compound  symmetry  system  functional  remark  result  experimental value
tetragonal Sb2 Ti5 Zn1(101) surface  I4/mcm, no. 140  6.9-Å-thick slab  PBEsol  -  workfunction 3.78 eV  -
AcPtI  -  neutral I-on-Pt antisite in a sheet, 24-atom cell  r2SCAN  doubtful: the moment doesn't fit the electron count, so bands are partly filled on this k-mesh  calculated largest spacing between adjacent energy levels near the Fermi level 0.836 eV; calculated E_gap (HOMO-LUMO) 0.000 eV  -
monoclinic Hf1 N5 Ti5  C2/m, no. 12  -  r2SCAN  -  formation energy -1.81 eV atom⁻¹  -
Sn2 V1  -  (0001)-oriented film, around 7 angstroms thick, outermost tin swapped out for lead  r2SCAN  -  calculated Eg 0.00 eV  -
rhombohedral Al4 Co2 Pt1 Ru1(11-20) surface  R-3m, no. 166  6.2-Å-thick slab  HSE06  doubtful: it includes the strain energy of another functional's geometry  surface energy σ 2.22 J/m^2  -
MgAuF5  P-1  neutral Mg interstitial, 28-atom cell, from the pure elements  r2SCAN  doubtful  E_f -5.37 eV  -
monoclinic Pd1 Se4 Sn1  C2/m, no. 12  two-dimensional crystal, 1L  LDA  doubtful: it includes the strain energy of another functional's geometry  formation energy -0.25 eV atom⁻¹  -
NiPt  C2/m  Ag substituting for Ni (next to 4 Ni and 8 Pt), 1 in 16  PBEsol  doubtful: it relaxed to a cell whose proportions differ from the given one's by over 8%  ΔE_sub 0.63 eV  -
AuCuSeS3  P21/m  (001) surface, 15.3 Å film  PET-MAD-S 1.6 (machine-learned potential)  -  surface energy σ 0.21 J/m^2  -
Cu4In4Te3SeS4  P1  -  PBEsol  -  average distance from Te to its 4 nearest neighbors 2.679 angstrom  -
triclinic Cu3 Nb2 O8  P-1, no. 2  Ge-on-Nb substitution, 1 out of 4  r2SCAN  not the ground state  net magnetic moment of the simulation cell (spin only) 5 μ_B; largest local magnetic moment (spin contribution) 0.671 μ_B  -
zircon-type ScAsO4  I4_1/amd, no. 141  -  TASK  doubtful  average electron effective mass 0.68 m_e  -
tetragonal Al2 Co1 Ir2 Ni1 Zr2  P-4m2, no. 115  Cu-on-Ni substitution, 1 out of 4  r2SCAN  doubtful  net magnetic moment of the simulation cell (spin only) 5.523 μ_B  -
tetragonal Bi1 Cu2 Sc2  P4/mbm, no. 127  neutral Sc on the Bi site, 30-atom host supercell  SG4  -  mean density of states in a window of roughly ±0.4 eV centred on EF 0.697 states/eV per atom  -
wolframite-type InVO4  P2/c  Re substituting for In, 1 in 4  rev-vdW-DF2+U  -  calculated largest spacing between adjacent energy levels near the Fermi level 0.770 eV; calculated E_gap (HOMO-LUMO) 0.000 eV  -
hexagonal Ga1 Ni1 V1(11-20) surface  P6_3/mmc, no. 194  8.2-Å-thick slab  r2SCAN+SOC  -  mean density of states in a window of roughly ±0.2 eV centred on EF 0.747 states/eV per atom  -
Cs2RuCl6  Fm-3m  (110) surface, 14.3 Å film  r2SCAN  -  magnetic moment 0.22 μB per atom  -
monoclinic CsSnCl3  P21/c  (001) surface, 23.0 Å film  LDA  -  calculated direct gap Eg,dir 2.480 eV  CsSnCl3 (P21/c): optical gap 3.33 eV (at room temperature, by UV-visible absorption spectroscopy, on a powder)
cubic Au1 Bi1 Pd1 Pt1  F-43m, no. 216  -  r2SCAN  doubtful  mean density of states in a window of roughly ±0.4 eV centred on EF 0.359 states/eV per atom  -
monoclinic Cu1 Ga1 O1 S1(110) surface  P2_1/c, no. 14  8.9-Å-thick slab  r2SCAN  -  E_vac − E_CBM 3.93 eV  -
Cs3KSc4Te8  Imm2  -  PBEsol  -  formation energy -1.24 eV atom⁻¹  -
Rb2NaP  P63/mmc  -  PET-OMAD-S (machine-learned potential)  -  V/N 33.1 Å³ per atom  -
trigonal O6 Ta2 V1  P-31m, no. 162  neutral missing O atom, supercell size: 27 atoms, reference: pure elements  HSE06  doubtful: it includes the strain energy of another functional's geometry  E_f 6.31 eV  -
Fe1 Ni1  -  (110)-oriented film, slab thickness ca. 9 Å, Miller indices {100} referred to the underlying cubic lattice  WC  -  workfunction 4.70 eV  -
tetragonal Mn1 Sb2 Yb1  P4/nmm, no. 129  Fe-on-Mn substitution, 1 out of 8  r2SCAN  doubtful; 4f levels left out  calculated E_gap (HOMO-LUMO) 0.000 eV  -
tetragonal As1 Ni2 P1 Rh2  P4mm, no. 99  neutral Rh on the As site, 24-atom host supercell  HSE06  -  spin polarisation of the electronic states near the Fermi level -26.80 %; net magnetic moment of the simulation cell (spin only) 4.736 μ_B; largest local magnetic moment (spin contribution) 1.496 μ_B  -
tetragonal Nb2 Ni1  I4/mcm, no. 140  -  AM05  -  mean density of states in a window of roughly ±0.4 eV centred on EF 1.081 states/eV per atom  -
monoclinic F3 O1 V1  P2_1/c, no. 14  -  HSE06+D3(BJ)  -  calculated Eg 5.43 eV  -
SrMoF6  R-3  Bi substituting for Mo, 1 in 4  r2SCAN  -  spin polarisation of the electronic states near the Fermi level 99.95 %; net magnetic moment of the simulation cell (spin only) 5 μ_B; largest local magnetic moment (spin contribution) 1.050 μ_B  -
monoclinic Bi2 Mg1 O4  C2/m, no. 12  S-on-O substitution (next to 1 Bi and 2 Mg), 1 out of 16  DD-r2SCANH  -  calculated largest spacing between adjacent energy levels near the Fermi level 3.554 eV; calculated E_gap (HOMO-LUMO) 3.554 eV  -
monoclinic Ag1 As1 Ba1 Te3  P2_1/m, no. 11  -  PET-OMAD-S (machine-learned potential)  -  lowest optical-branch frequency at the BZ center (negative for an imaginary mode) 31.76 1/cm  -
Ga3AlP2Sb2  Pm  -  N12  -  calculated E_gap (HOMO-LUMO) 0.000 eV  -